crystal, space group, system, functional, remark, mean atomic volume [A^3/atom], experimental value
BiNbO4, P2/c, -, optPBE-vdW, -, 14, BiNbO4 (P-1): volume = 13.55 Å³/atom (diffraction)
2H-GaS, -, -2.25% uniaxial deformation along [0001], MACE-MPA-0+D3(BJ) (machine-learned potential), -, 21, unstrained GaS (P63/mmc): volume = 21.57 Å³/atom (diffraction)
VCu5, Cmmm, -, DFT (r2SCAN), not the ground state, 12, -
Zn2OS, Cm, -, r2SCAN+D3(BJ)-ATM, -, 15, -
HgCd3O4, Pmmm, +1.5% uniaxial deformation along [010], BEEF-vdW, -, 14, -
Nb4AuAlC2, P-6m2, -, DFT-PBEsol, -, 15, -
antiperovskite Na3SeH, -, -, DFT (LDA), -, 17, -
GeSiC, Imm2, -, hybrid DFT (HSE06), -, 14, -